DFT results

ZrSnSSe3, sheet, -1% uniaxial strain in its plane, at right angles to a shortest lattice vector by HSE06 => calculated minimum vertical band gap 1.261 eV
M'-type yttrium tantalate by r2SCAN => calculated minimum vertical band gap 4.984 eV [observed: YTaO4 (C2/c): optical gap 5.0 eV (single crystal, absorption edge from Tauc plots of polarized transmittance)]